First-principles data

| Formula | Space group | System | Theory | Result | experimental value |
|---|---|---|---|---|---|
| SnGe2Si7 | Imm2 | Co substituting for Si (site 4 of 7), 1 in 35 | r²SCAN | lattice constant a 3.960 Å; lattice constant b 3.911 Å; lattice constant c 27.98 Å; mean distance from the doped site to its 4 nearest neighbours 2.206 Å; change in volume per atom -1.053 % | - |
| gamma2-Mn$_{5}$Al$_{8}$ | R3m, no. 160 | Zn at the Mn position (next to 6 Al and 6 Mn), 1 out of 10 | r²SCAN | lattice constant a 12.95 Å; lattice constant c 7.832 Å; mean distance from the doped site to its 12 nearest neighbours 2.686 Å; change in volume per atom 2.135 % | - |
| FeAlGe | P4$_{2}$/mmc, no. 131 | Ga at the Al position, dopant: Ga, 25% | r²SCAN | lattice constant a 4.017 Å; lattice constant c 5.371 Å; mean distance from the doped site to its 10 nearest neighbours 2.640 Å; change in volume per atom 0.185 % | - |
| AlB2-type TaB2 | P6/mmm | V substituting for Ta, 1 in 8 | r²SCAN | lattice constant a 3.077 Å; lattice constant c 3.282 Å; mean distance from the doped site to its 12 nearest neighbours 2.393 Å; change in volume per atom -1.545 % | - |
| La$_{2}$Pd$_{6}$Sn | P-3m1, no. 164 | - | r²SCAN | lattice constant a 5.802 Å; lattice constant c 6.180 Å; density 9.540 g/cm³; mean distance to the nearest neighbour 2.726 Å; shortest distance between two atoms 2.646 Å | - |
| cubic double perovskite Sr$_{2}$AlTaO$_{6}$ | - | Na at the Ta position, 1 out of 4 | GGA-PBEsol | lattice constant a 7.823 Å; mean distance from the doped site to its 6 nearest neighbours 2.123 Å; change in volume per atom 2.096 % | - |
| TmNi4Au | F-43m | Ag substituting for Au, 1 in 4 | GGA-PBEsol | lattice constant a 6.845 Å; mean distance from the doped site to its 16 nearest neighbours 2.872 Å; change in volume per atom 0.069 % | - |
| monoclinic BaBiO$_{3}$ | C2/m, no. 12 | W at the Bi position (site 2 of 2), 1 out of 6 | r²SCAN | lattice constant a 10.60 Å; lattice constant b 6.153 Å; lattice constant c 6.220 Å; mean distance from the doped site to its 6 nearest neighbours 1.936 Å; change in volume per atom -0.259 % | - |
| orthorhombic BaTiO$_{3}$ | - | - | HSE | lattice constant a 3.942 Å; lattice constant b 5.709 Å; lattice constant c 5.751 Å | a = 3.99, b = 5.669, c = 5.682 Å (diffraction, on the paper's own axes) |
| RbNa$_{2}$NiO$_{2}$ | I4/mmm, no. 139 | - | r²SCAN | lattice constant a 4.616 Å; lattice constant c 9.444 Å; density 3.666 g/cm³; mean distance to the nearest neighbour 2.168 Å; shortest distance between two atoms 1.756 Å | - |
| ZrTe$_{2}$ | C2/m, no. 12 | Br at the Te position, 1 out of 24 | r2SCAN+D3(BJ) | lattice constant a 6.887 Å; lattice constant b 3.981 Å; lattice constant c 7.319 Å; mean distance from the doped site to its 3 nearest neighbours 2.870 Å; change in volume per atom -0.662 % | - |
| monoclinic Ag₂HgSSe₃Sn | Cm | Ga atom occupying a Hg lattice site (Ga(Hg)), 1 in 4 | r²SCAN | lattice constant a 8.251 Å; lattice constant b 8.503 Å; lattice constant c 7.400 Å; mean distance from the doped site to its 4 nearest neighbours 2.421 Å; change in volume per atom -0.956 % | - |